DFT results

Task: estimate the DFT-LDA result for MoSn2SSe5 (space group P3m1).
Answer: mean density of states in a window of roughly ±0.2 eV centred on E<sub>F</sub> 0.298 states/eV per atom

Q: What does r²SCAN give for Cu4 Sb1 Sn1 (space group P4mm)?
A: The mean density of states in a window of roughly ±0.2 eV centred on E<sub>F</sub> is 0.281 states/eV per atom, the VRH shear modulus G is 43.39 GPa, the Hill-averaged Young's modulus is 114.1 GPa, the elastic stiffness constant C<sub>11</sub> is 157.3 GPa, the elastic stiffness constant C<sub>12</sub> is 57.10 GPa and the elastic stiffness constant C<sub>13</sub> is 78.96 GPa.

Q: What does GGA-PBEsol give for Cr1 Os1 W1 (space group Imma)?
A: The mean density of states in a window of roughly ±0.2 eV centred on E<sub>F</sub> is 0.904 states/eV per atom.

Task: estimate the WC result for Ag1 Al1 In1 Sc1 (space group Pmmm) (+1.5% [010] uniaxial strain).
Answer: mean density of states in a window of roughly ±0.2 eV centred on E<sub>F</sub> 0.547 states/eV per atom and Fermi-surface average of v<sub>F</sub> 5.953 10⁵ m/s

Task: estimate the optB88-vdW result for NaCl-type GaTe (P = 2 GPa).
Answer: mean density of states in a window of roughly ±0.2 eV centred on E<sub>F</sub> 0.414 states/eV per atom and Fermi-surface average of v<sub>F</sub> 11.02 10⁵ m/s

Task: estimate the HSEsol result for La4Os4AlGa (space group C2).
Answer: mean density of states in a window of roughly ±0.2 eV centred on E<sub>F</sub> 0.600 states/eV per atom

Q: What does HSE give for Fe4Pt3Mn (space group Pmmm) (remark: doubtful: the cell isn't fully relaxed)?
A: The mean density of states in a window of roughly ±0.2 eV centred on E<sub>F</sub> is 0.280 states/eV per atom, the spin polarization near E<sub>F</sub> is -38.33 % and the maximum spin magnetic moment on a single atom is 4.157 Bohr magnetons.

Task: estimate the GGA-PBEsol result for Bi2 Se3 (space group R-3m) (P = 2 GPa).
Answer: mean density of states in a window of roughly ±0.2 eV centred on E<sub>F</sub> 0.246 states/eV per atom

Task: estimate the MS0 result for Cr1 S1 (space group P6<sub>3</sub>/mmc) (remark: not the ground state; doubtful).
Answer: mean density of states in a window of roughly ±0.2 eV centred on E<sub>F</sub> 0.520 states/eV per atom

Task: estimate the HSE result for Al2 As1 Ga1 P2 (space group Immm) (P = 10 GPa).
Answer: mean density of states in a window of roughly ±0.2 eV centred on E<sub>F</sub> 0.318 states/eV per atom

Q: What does r²SCAN give for Ag1 Ni3 Sb1 Sn2 (space group Cm)?
A: The mean density of states in a window of roughly ±0.2 eV centred on E<sub>F</sub> is 0.430 states/eV per atom.

Task: estimate the AM05 result for CrB-type NbB (space group Cmcm) (+2.25% biaxial strain in the (001) plane, other dimensions held).
Answer: mean density of states in a window of roughly ±0.2 eV centred on E<sub>F</sub> 0.266 states/eV per atom and Fermi-surface average of v<sub>F</sub> 5.553 10⁵ m/s

Q: What does GGA-PBEsol give for TiAuAl (space group P63/mmc) (+1.5% biaxial strain in the (10-10) plane)?
A: The mean density of states in a window of roughly ±0.2 eV centred on E<sub>F</sub> is 0.943 states/eV per atom, the ΔE vs. the undeformed cell is 5.465 meV/atom and the average in-plane normal stress (+ tensile, − compressive) is 3.435 GPa.

Q: What does DFT-LDA give for Al3 Ni2 Ru1 (space group P4/mmm)?
A: The mean density of states in a window of roughly ±0.2 eV centred on E<sub>F</sub> is 0.373 states/eV per atom.

Task: estimate the GGA-PBEsol result for Eu1 Ni1 Si3 (space group I4mm) (remark: doubtful: the average over energy may be far from the value at the Fermi level itself, and can even change the other way).
Answer: mean density of states in a window of roughly ±0.2 eV centred on E<sub>F</sub> 0.497 states/eV per atom and spin polarization near E<sub>F</sub> 44.20 %

Q: What does GGA-PBEsol give for TlCuO2 (space group P63/mmc) (-1.5% biaxial strain in the (0001) plane) (remark: doubtful: the average over energy may be far from the value at the Fermi level itself, and can even change the other way)?
A: The mean density of states in a window of roughly ±0.2 eV centred on E<sub>F</sub> is 0.656 states/eV per atom.

Q: What does r²SCAN+rVV10 give for Ta3Ag2 (space group I4/mmm)?
A: The mean density of states in a window of roughly ±0.2 eV centred on E<sub>F</sub> is 0.568 states/eV per atom.

Task: estimate the r²SCAN+rVV10 result for Al2 Co1 Ga1 (space group Cmcm) (-3% isotropic strain within the (010) plane).
Answer: mean density of states in a window of roughly ±0.2 eV centred on E<sub>F</sub> 0.303 states/eV per atom, ΔE vs. the undeformed cell 16.71 meV/atom and average in-plane normal stress (+ tensile, − compressive) -6.922 GPa

Q: What does DFT-LDA give for Se2 Te4 Ti2 Zr1 (space group P3m1)?
A: The mean density of states in a window of roughly ±0.2 eV centred on E<sub>F</sub> is 0.787 states/eV per atom.

Q: What does vdW-DF3-opt1 give for Au2 Cu1 Pd5 (space group I4/mmm) (+2.25% [100] uniaxial strain)?
A: The mean density of states in a window of roughly ±0.2 eV centred on E<sub>F</sub> is 1.064 states/eV per atom.

Q: What does AM05 give for Co1 Ge1 Mn1 (space group I4mm)?
A: The mean density of states in a window of roughly ±0.2 eV centred on E<sub>F</sub> is 0.772 states/eV per atom, the Fermi-surface average of v<sub>F</sub> is 2.698 10⁵ m/s, the spin polarization near E<sub>F</sub> is -8.27 % and the maximum spin magnetic moment on a single atom is 2.018 Bohr magnetons.
When Co1 Ge1 Mn1 (hexagonal Ni2In-type, P63/mmc) is measured, the ordered moment is 2.4 μB (for Mn, NMR).

Task: estimate the HSE06+D3(BJ) result for Bi1 S1 (space group C2/m).
Answer: mean density of states in a window of roughly ±0.2 eV centred on E<sub>F</sub> 0.099 states/eV per atom

Task: estimate the v2-sregTM result for C3 Si1 Ta1 V1 (space group P3m1).
Answer: mean density of states in a window of roughly ±0.2 eV centred on E<sub>F</sub> 0.465 states/eV per atom

Q: What does GGA-PBEsol give for RuNi5Cu2 (space group P-6m2)?
A: The mean density of states in a window of roughly ±0.2 eV centred on E<sub>F</sub> is 1.619 states/eV per atom and the spin polarization near E<sub>F</sub> is -64.28 %.